Simulation summary

Crystal, Symmetry, System, Method, Remark, Result, experiment
Eu2SnBi3, P63/mmc, -, PBE+U, -, net magnetization 2.40 μ_B/atom, -
Ag10Cu2Sn3Sb, Pm, uniaxial strain ∥ [010]: +0.8%, r2SCAN meta-GGA, -, density of states within about 0.4 eV of the Fermi energy 0.248 states/eV per atom; strain-induced change in total energy 0.276 meV/atom; longitudinal stress in uniaxial tension (+) or compression (−) 0.548 GPa, -
Ag2CuIn, P3m1, -, DFT (PBE), doubtful: it includes the strain energy of another functional's geometry, ΔE_f 0.15 eV/atom, -
GeSiS2Se2, C2, +1% uniaxial strain along [001], DFT-LDA, -, CBM effective mass 0.50 m0, -
HfGeSi2O8, C2, -, DFT (PBE), doubtful, harmonic mean of the directional hole effective masses 2.796 m0, -
TaWCr2P4, Amm2, -, SCAN, -, average volume per atom 13.5 Å³/atom, -
PtS2, P6_3mc, -, PET-OMat-S+D3(BJ) (machine-learned potential), -, average volume per atom 18.4 Å³/atom, PtS2 (P-3m1): volume 18.26 Å³/atom (diffraction)
Cd2AsCl, P3m1, uniaxial strain ∥ [0001]: +2%, MACE-MPA-0 (machine-learned potential), doubtful: it relaxed to a cell whose proportions differ from the given one's by over 8%, average volume per atom 32.3 Å³/atom, -